Within N12, CaMnF6 (R-3m) (remark: without LO-TO splitting) is found to have a highest phonon wavenumber at q = 0 (without LO–TO splitting) of 638 cm^-1.
Ti2Cu3 (C2/m) was studied in DFT-PBEsol, where its cell volume per atom equals 13.4 Å^3/atom. In experiments on Ti2Cu3 (I4/mmm), the volume is 13.77 Å³/atom (diffraction).
Within DFT-r2SCAN, AgTi$_{2}$H$_{2}$ (I4/mmm) is found to have a density of 6.190 g/cm3, an avg. NN distance r$_{NN}$ of 2.089 Å, a lattice parameter a of 2.899 Å, a c of 13.13 Å and an average Ag-site bond length (8 nearest neighbors) of 2.908 Å.
Ti3IrCo2 (P4/mmm) was studied in DFT-PBEsol, where its frequency of the lowest Γ-point optical mode (negative values denote imaginary frequencies) equals 84.28 cm^-1.
Within DFT-PBEsol, Ga$_{2}$AlInPSb$_{3}$ (Cm) is found to have a Hill shear modulus of 29.60 GPa, a Hill-averaged Young's modulus of 75.28 GPa, a highest zone-center phonon frequency of the computed cell of 360.8 cm^-1, an enthalpy of mixing ΔH$_{mix}$ from the R3m end members InGa$_{3}$PSb$_{3}$ and InAl$_{3}$PSb$_{3}$ of 2.024 meV per atom, a Poisson's ratio (Voigt–Reuss–Hill average) of 0.272 and a Vickers hardness H$_{V}$ from an empirical formula of 4.470 GPa.
Within DFT (LDA), Pb$_{2}$TeBrCl (C2/m) (remark: doubtful: it includes the strain energy of another functional's geometry) is found to have an enthalpy of formation of -0.83 eV atom⁻¹.
Within DFT (LDA), Al$_{5}$In$_{3}$P$_{6}$As$_{2}$ (R3m) (remark: doubtful: it includes the strain energy of another functional's geometry) is found to have an enthalpy of formation of -0.40 eV atom⁻¹.
AlBP$_{2}$ (P$\bar{4}$m2) (ε$_{biax}$ = -1% in the (001) plane) was studied in MS2, where its cell volume per atom equals 15.5 Å^3/atom.
LuYPAsO$_{8}$ (I$\bar{4}$m2) (keeping the YLuVAsO$_{8}$ lattice) was studied in DFT-r2SCAN, where its calculated smallest valence-to-conduction band gap at the same k-point equals 4.758 eV.
Within PBEsol+DMFT, W$_{2}$NbSi$_{6}$ (C222) is found to have a calculated E$_{g}$ of 0.00 eV.
Within SCAN, Pb$_{4}$SSe$_{3}$ (R3m) is found to have an electron effective mass of 0.39 m0.
Ir4Co (R-3m) was studied in PBEsol+SOC, where its net magnetization equals 0.33 μB per atom.
PdSr$_{3}$Ba (Pm$\bar{3}$m) was studied in DFT-r2SCAN, where its electrical resistivity at 300 K equals 31.8 μΩ-cm.
Within PBEsol+SOC, Al$_{4}$FeTi$_{3}$ (P4/mmm) (keeping the Mn$_{3}$FeAl$_{4}$ lattice) is found to have a calculated E$_{g}$ of 0.00 eV.
germanium carbide (P4$_{2}$/mnm) was studied in DFT-PBEsol, where its calculated E$_{g}$ equals 2.10 eV.
HfSnS2Te2 (P3m1) was studied in HSE06+D3(BJ), where its cell volume per atom equals 25.6 Å^3/atom.
Within r2SCAN+SOC, Ag4SrAs2 (R-3m) is found to have an enthalpy of formation of -0.39 eV atom⁻¹.
CuMo$_{2}$Ti$_{3}$ (P4/mmm) was studied in optPBE-vdW, where its frequency of the lowest Γ-point optical mode (negative values denote imaginary frequencies) equals 66.83 cm^-1.
Rb$_{4}$HClBr$_{2}$ (P2/m) (-2% uniaxial deformation along [001]) was studied in r2SCAN+D4, where its cell volume per atom equals 36.4 Å^3/atom.
RuNi$_{3}$Zn$_{2}$Ca$_{4}$ (Cm) was studied in DFT-PBEsol, where its enthalpy of formation equals -0.16 eV atom⁻¹.
Al$_{2}$ZnAgSr (Imm2) was studied in DFT-HSE06, where its calculated E$_{g}$ equals 0.00 eV.
Ta$_{2}$TiZrGe$_{2}$ (I4mm) was studied in DFT-r2SCAN, where its cell volume per atom equals 17.9 Å^3/atom.
indium monoxide (I4/mmm) (at p = 4 GPa) was studied in DFT-HSE06, where its calculated smallest valence-to-conduction band gap at the same k-point equals 1.936 eV.
Within DFT-r2SCAN, Li$_{2}$NaPBr$_{6}$ (R$\bar{3}$) (remark: doubtful) is found to have a hole conductivity effective mass (directional harmonic mean) of 2.947 m0.